Within PBE0, Tl3AsSe3 [R3m] is found to have a computed Eg^dir of 2.01 eV. Measurements on Tl3AsSe3 (R3m) find a band gap of 1.3 eV.
Ba5(BO3)3F [Pnma] (on the r2SCAN structure) was studied in CAM-B3LYP, where its computed Eg^dir equals 8.78 eV. Measurements on it find an optical gap of 5.3 eV (orthorhombic, Sr5(BO3)3F type, single crystal, 300 K, optical absorption).
Within r2SCAN0, CsBi3Se5 [Pnma] (on the r2SCAN+rVV10 structure) is found to have a computed Eg^dir of 2.33 eV.
Within PBE+D3, CsYCdSe3 [Cmcm] is found to have a computed Eg^dir of 2.16 eV. When it is measured, the optical gap is 2.54 eV (for light along the 11.1 Å axis, at an unstated temperature, by optical absorption, on a single crystal).
zinc-blende MgS (on the r2SCAN structure) was studied in mTASK, where its computed Eg^dir equals 6.86 eV.
Within revTPSS, iridarsenite (IrAs2) is found to have a computed Eg^dir of 1.04 eV.
Within PBE0, KInSe2 [C2/c] (on the r2SCAN+rVV10 structure) is found to have a computed Eg^dir of 3.19 eV. Experiment gives KInSe2 (C2/c) an optical gap of 2.71 eV (at an unstated temperature, from a Tauc plot of absorption, on a film).
Na2Ta4O11 [R-3c] (on the r2SCAN structure) was studied in G0W0@HSE06, where its computed Eg^dir equals 5.89 eV. Measurements on it find a smallest direct gap of 4.5 eV (powder, UV-vis diffuse reflectance).
Pb4V2O4(Se2O5)(SeO3)4 [Fdd2] was studied in HSE06, corrected for spin-orbit coupling, where its computed Eg^dir equals 3.74 eV.
monoclinic Li2ZrO3 [C2/c] was studied in BLYP, where its computed Eg^dir equals 3.98 eV. As measured, it has a smallest direct gap of 5.5 eV (powder, UV-vis diffuse reflectance).
Within B3LYP, chalcopyrite AgAlSe2 is found to have a computed Eg^dir of 2.49 eV. Measurements on it find a band gap of 2.55 eV.
Pb2V2O5(SeO3)2 [P-1] was studied in optB88-vdW, where its computed Eg^dir equals 2.44 eV.
aragonite-type PbCO3 was studied in r2SCAN0, where its computed Eg^dir equals 5.79 eV. When it is measured, the band gap is 4.4 eV.
PrLuSe3 [Cmcm] (on the r2SCAN+rVV10 structure) was studied in LC-ωPBE (remark: 4f levels left out), where its computed Eg^dir equals 6.01 eV.
Within LC-ωPBE, hexagonal La2O2S (on the r2SCAN structure) is found to have a computed Eg^dir of 9.32 eV.
Na2SiO3 [Cmc21] was studied in r2SCAN+D4, where its computed Eg^dir equals 4.98 eV.
Within r2SCAN0, Rb(H2SeO3)(HSeO3) [P212121] (on the r2SCAN structure) is found to have a computed Eg^dir of 6.72 eV. In experiments on it, the optical gap is 4.84 eV (single crystal, 293 K, optical absorption edge).
post-perovskite CaPtO3 was studied in r2SCAN0, where its computed Eg^dir equals 4.34 eV.
Cs2ZnGe3S8 [P21/c] was studied in HSE (remark: it relaxed far from the starting structure), where its computed Eg^dir equals 3.41 eV.
Within HLE17, KSi2P3 [C2/c] (on the r2SCAN structure) is found to have a computed Eg^dir of 1.65 eV.
Within MS2, NaInO2 [R-3m] is found to have a computed Eg^dir of 2.28 eV. In the lab, NaInO2 (R-3m) shows a band gap of 3.9 eV (rhombohedral delafossite, powder, diffuse reflectance spectroscopy).
Within DD-RSH-CAM with spin-orbit coupling, RbSn2Br5 [I4/mcm] (on the r2SCAN+rVV10 structure) is found to have a computed Eg^dir of 3.85 eV. Measurements on it find an optical gap of 3.08 eV (powder, 295 K, diffuse reflectance).
Cs2TeI6 [Fm-3m] (on the r2SCAN+rVV10 structure) was studied in G0W0@r2SCAN, plus r2SCAN's shift by spin-orbit coupling, where its computed Eg^dir equals 2.46 eV.
Ba3GeS5 [Pnma] (on the r2SCAN+rVV10 structure) was studied in HISS, where its computed Eg^dir equals 3.72 eV. In the lab, Ba3GeS5 (Pnma) shows a band gap of 3.0 eV (orthorhombic, single crystal).